First-principles data

| formula | space group | system | theory | remark | computed bandgap energy [eV] | expt. |
|---|---|---|---|---|---|---|
| TiMoN₂ | P-3m1 | on the lattice of WMoN2 | PBEsol | - | 0.00 | - |
| MgZnSi₂O₆ | R3 | - | r2SCAN | - | 5.46 | - |
| HfZrVN₃ | P3m1 | - | r²SCAN+SOC | doubtful | 0.00 | - |
| MoTiTe₄ | P4/mmm | +1.5% biaxial strain in the (001) plane | HSE06 | - | 0.00 | - |
| Cs2Ge2Cl3Br3 | Cm | - | LDA | - | 0.28 | - |
| Re₃B | Cmcm | - | LAK | - | 0.00 | band gap 0 eV (a metal, no gap) |
| ordered Ge₀.₁₂₅Si₀.₈₇₅ | R3m | - | GFN1-xTB (tight binding) | - | 0.48 | - |
| Pb3S2Se | P-3m1 | - | HSE06@PBE | - | 0.61 | - |
| rhombohedral Bi₂Se₃ | - | - | GW (G0W0 from PBE) | - | 0.40 | band gap 0.3 eV (rhombohedral, single crystal) |
| Hf2Zr4Ni3Pt3Ge6 | P-4m2 | +1.5% shear strain between [100] and [001] | PBEsol | - | 0.43 | - |
| BiAlO₃ | R3m | +2.4% biaxial strain in the (0001) plane | HSE06@PBE | - | 4.07 | - |
| Cd₂Hg₆S₅Se₃ | P3m1 | - | MS2 | - | 0.00 | - |
| ordered Si₀.₅Ge₀.₅ | Pmna | -3% biaxial strain in the (001) plane, other dimensions held | HSE06 | - | 0.74 | Si0.5Ge0.5 (alloy, amorphous): optical gap 1.43 eV (film, hydrogenated a-Si,Ge:H, about 50 at.% Ge, magnetron sputtered, Tauc plot) |
| PtPd₂Ni₃Si₃ | Pm | +1% biaxial strain in the (001) plane | optB88-vdW | - | 0.00 | - |
| phenacite-type Ge₃N₄ | - | -4.5% biaxial strain in the (0001) plane | GLLB-SC | - | 3.98 | - |
| Li₂AuSb | F-43m | +2.4% uniaxial strain along [111] | revPBE | - | 0.00 | - |